In2AlN3 in Imm2 | RPBE+D3 | directionally averaged hole effective mass (harmonic mean) 0.236 m0
CdS in Cmc21 | GGA-PBEsol | bulk modulus B 62 GPa [observed: CdS (greenockite, P63mc): bulk modulus = 62.7 GPa (single crystal, 298 K, adiabatic)]
ScPb<sub>3</sub>S<sub>4</sub> in No. 221 | DFT-LDA | bulk modulus B 71 GPa
delta-TiH<sub>2</sub>, (001)-plane biaxial strain: -3% | GGA-PBEsol (remark: doubtful) | room-temperature resistivity 26.2 μΩ cm [observed: unstrained TiH2 (Fm-3m): resistivity = 71 μΩ cm (polycrystal, 298 K, AC impedance at 10 Hz)]
TiN, -1% [111] uniaxial strain | RPBE | basal-plane ρλ 6.148 10⁻¹⁶ Ω m² | ρλ along the c-axis 6.051 10⁻¹⁶ Ω m² | E(ε) − E(0) 1.235 meV atom⁻¹ | uniaxial stress σ (positive in tension) -4.009 GPa
Ni3Si in Pm-3m, at 3 GPa | AM05 | atomic volume 10.2 A^3/atom
RhAl<sub>3</sub> in No. 221 | DFT-LDA | electronic density of states near the Fermi level (within about 0.2 eV) 0.311 states/eV per atom | modulus of rigidity (Hill average) 51.93 GPa | VRH-averaged elastic modulus E 140.0 GPa | C<sub>11</sub> 224.3 GPa | C<sub>12</sub> 118.3 GPa | C<sub>44</sub> 51.22 GPa
TaNbC<sub>2</sub> in No. 123 | r²SCAN (remark: doubtful) | electronic density of states near the Fermi level (within about 0.4 eV) 0.321 states/eV per atom
antifluorite Mg<sub>2</sub>Ge | GGA-PBEsol (remark: without LO-TO splitting) | top zone-centre optical mode 253 1/cm
CaB<sub>2</sub>SnO<sub>6</sub> in No. 148 | PET-OMAD-S (machine-learned potential) | C<sub>44</sub> 51.59 GPa | Poisson's ratio (Hill) 0.287 | v<sub>L</sub> (polycrystal) 6.947 km s⁻¹ | aggregate shear-wave velocity V<sub>S</sub> 3.795 km s⁻¹ | Debye characteristic temperature from elastic data 566.7 K
Ba<sub>4</sub>Se<sub>3</sub>S in No. 221 | PET-OMAD-S (machine-learned potential) | bulk modulus B 40 GPa
TaReMoP<sub>3</sub> in No. 174 | r²SCAN | formation energy -0.66 eV per atom
CdHg<sub>3</sub>Te<sub>4</sub> in No. 215 | PET-OMAD-S (machine-learned potential) | modulus of rigidity (Hill average) 9.81 GPa | VRH-averaged elastic modulus E 27.10 GPa | maximum phonon frequency at Γ (simulation cell) 142.4 1/cm | formation energy referenced to the F-43m phases of CdTe and HgTe 2.741 meV atom⁻¹ | Poisson's ratio (Hill) 0.382 | v<sub>L</sub> (polycrystal) 2.639 km s⁻¹
yuanjiangite (AuSn), (11-20)-plane biaxial strain: +1.6% | GGA-PBE | electronic density of states near the Fermi level (within about 0.2 eV) 0.338 states/eV per atom | average electron speed at the Fermi level 11.32 10⁵ m/s | E(ε) − E(0) 3.158 meV atom⁻¹ | direction-averaged in-plane stress σ<sub>ip</sub> (positive for tension) 1.268 GPa
AuGa in No. 198 | optB88-vdW | electronic density of states near the Fermi level (within about 0.2 eV) 0.276 states/eV per atom
VFeSb in F-43m | HSE | calculated energy band gap 1.39 eV